Simulation summary

According to r²SCAN, the (110) surface of CsBaIrH6 (F-43m) (11.7 Å film) has an ionization potential of 4.16 eV. At the HSE level, a (010) slab of K<sub>2</sub>PdS<sub>2</sub> (No. 36) (11.5 Å film) shows an ionization potential of 3.74 eV. At the GGA-PBEsol level, a (001) slab of IrBiO<sub>4</sub> (No. 14) (3.7 Å film) shows an ionization potential of 5.30 eV. At the DFT-LDA level, a (100) slab of K<sub>2</sub>LaReN<sub>4</sub> (No. 82) (15.2 Å film) shows an ionization potential of 3.89 eV. According to r²SCAN, a (100) slab of InAl<sub>4</sub>P<sub>2</sub>As<sub>3</sub> (No. 44) (8.0 Å film) has an ionization potential of 5.40 eV. According to DFT-LDA, the (110) surface of PbCO2Cl (C2/m) (8.3 Å film) has an ionization potential of 6.93 eV. At the HSE level, the (11-20) surface of KCaBiI6 (P312) (7.9 Å film) shows an ionization potential of 6.97 eV. According to mBEEF, a (11-20) slab of HgZnS<sub>2</sub> (No. 160) (4.0 Å film) has an ionization potential of 6.33 eV. At the HSE level, a (001) slab of In<sub>2</sub>ZrCl<sub>6</sub> (No. 12) (22.9 Å film) shows an ionization potential of 7.17 eV. At the SCAN+rVV10 level, a sheet of AsP3 (Pm) (2 layers) (remark: doubtful) shows an ionization potential of 5.51 eV. According to HSE, a (11-20) slab of CaHgO<sub>2</sub> (No. 194) (8.9 Å film) has an ionization potential of 5.56 eV. At the GGA-PBEsol level, a (001) slab of SrCuInS<sub>3</sub> (No. 11) (8.1 Å film) shows an ionization potential of 4.81 eV. According to r²SCAN, a (100) slab of SrB<sub>2</sub>C<sub>2</sub> (No. 127) (5.4 Å film) has an ionization potential of 4.31 eV. According to HSE, a free-standing 2D crystal of germanium(II) sulfide (No. 156) (2 layers) (remark: doubtful) has an ionization potential of 6.77 eV. Experimentally, GeS (orthorhombic (GeS-type, Pnma)) has an ionisation energy of 5.7 eV (photoemission). According to HISS, a (0001) slab of Pt<sub>3</sub>Te<sub>8</sub> (No. 148) (3.6 Å film) has an ionization potential of 4.11 eV. According to r²SCAN, a neutral Ti vacancy in a sheet of HfTiSnS6 (36-atom cell) has an ionization potential of 6.57 eV. At the r²SCAN level, a (11-20) slab of Na<sub>2</sub>Li<sub>2</sub>SrP<sub>2</sub> (No. 166) (8.8 Å film) shows an ionization potential of 3.58 eV. At the HSE level, a neutral Pt vacancy defect (next to 2 S and 4 Se) in a sheet of Pt<sub>2</sub>SSe<sub>3</sub> (24-atom cell) shows an ionization potential of 5.82 eV. At the r2SCAN-L level, a (010) slab of RbGeF<sub>2</sub>Cl (No. 11) (15.0 Å film) shows an ionization potential of 6.00 eV. According to optPBE-vdW, a (100) slab of BaCuAs (No. 109) (4.4 Å film) has an ionization potential of 2.29 eV. At the r2SCAN+D3(BJ) level, a free-standing 2D crystal of Ta<sub>2</sub>Cr<sub>2</sub>O<sub>11</sub> (No. 166) (2 layers) shows an ionization potential of 8.73 eV. At the DFT-LDA level, a free-standing 2D crystal of bismuth tellurium chloride (No. 186) (1 layer) (remark: doubtful) shows an ionization potential of 6.15 eV. According to HSE, a (001) slab of potassium hexafluoroarsenate(V) (No. 12) (4.2 Å film) has an ionization potential of 11.10 eV. According to r²SCAN, a (001) slab of InAlSe<sub>2</sub> (No. 15) (7.4 Å film) has an ionization potential of 5.19 eV.